DFT results

We ran HSE06+BSE on tetragonal magnesium selenide (P42/mnm, tetragonal) and found that its index of refraction at 589 nm (excitons included) is 2.413. When MgSe (phase not stated) is measured, the refractive index is 2.44 (at 589 nm).
When LuScTe2BrCl (Pmm2) (-1.5% biaxial strain in the (001) plane) is calculated with rVV10, the energy relative to the unstrained structure is 4.340 meV atom⁻¹ and the average in-plane normal stress (+ tensile, − compressive) is -1.513 GPa.
When TiAs (P63/mmc) (at 7.5 GPa) is calculated with DFT (r2SCAN), the room-temperature resistivity is 30 μΩ-cm.
We ran DFT (PBEsol) on tetragonal Mg8Cu2AlZn (P422, tetragonal) (+0.5% uniaxial strain along [001]) and found that its V/N is 19 Å³/atom.
We ran B3PW91 on wurtzite indium phosphide (+1.5% uniaxial strain along [1-100]) and found that its theoretical Eg (direct) is 1.557 eV. Experiment gives InP (P63mc) a band gap of 1.42 eV (nanostructure, 300 K, photoluminescence).
We ran DFT (PBEsol) on TaMo6 (R-3m) (remark: without LO-TO splitting) and found that its highest-frequency Γ mode without LO–TO splitting is 235 1/cm.
We ran HISS on TiCoSi (P-62m) and found that its V/N is 12 Å³/atom.
We ran DFT (PBEsol) on orthorhombic GeHf3C3Sn (Amm2, orthorhombic) (remark: without LO-TO splitting) and found that its highest-frequency Γ mode without LO–TO splitting is 597 1/cm.